Computed values

Formula	Space group	Case	Functional	Remark	Highest optical phonon frequency at Γ [cm⁻¹]	experimental value
Mg<sub>3</sub>Pt<sub>2</sub>Cu	Cmmm, orthorhombic	-	DFT-PBEsol	without LO-TO splitting	327	-
pyrite PtP<sub>2</sub>	-	-	DFT-PBEsol	without LO-TO splitting	494	-
NbSn3Se8	P2/m	-	rVV10	without LO-TO splitting	228	-
ZnInGaSe<sub>2</sub>STe	P1, triclinic	-	HISS	without LO-TO splitting	341	-
Lu<sub>4</sub>SnC<sub>2</sub>Sb	P-6m2, hexagonal	-	HSEsol	without LO-TO splitting	526	-
In3Al2Sb2As3	R3m	+2% uniaxial strain along [1-100], other dimensions held	DFT-PBEsol	without LO-TO splitting	347	-
Mn<sub>5</sub>As	Cmmm, orthorhombic	-	MACE-MPA-0 (machine-learned potential)	without LO-TO splitting	209	-
BeCd<sub>2</sub>S<sub>2</sub>Se	Imm2, orthorhombic	-	DFT-r2SCAN	without LO-TO splitting	503	-
SrPbNb<sub>2</sub>O<sub>8</sub>	C2/m, monoclinic	-	HSE12s	without LO-TO splitting	948	-
CrSi<sub>2</sub>	Fddd, orthorhombic	(001) plane strained biaxially by +3%, remaining dimensions unchanged	DFT-PBEsol	without LO-TO splitting	472	unstrained CrSi2 (P6422): highest zone-centre phonon 456 cm⁻¹ (single crystal, 295 K, circularly polarised Raman)
PdIn<sub>2</sub>	I4/mcm, tetragonal	-	BEEF-vdW	without LO-TO splitting	178	-
Ti<sub>2</sub>HfMoC<sub>4</sub>	P2/m, monoclinic	-	DFT-PBEsol	without LO-TO splitting	733	-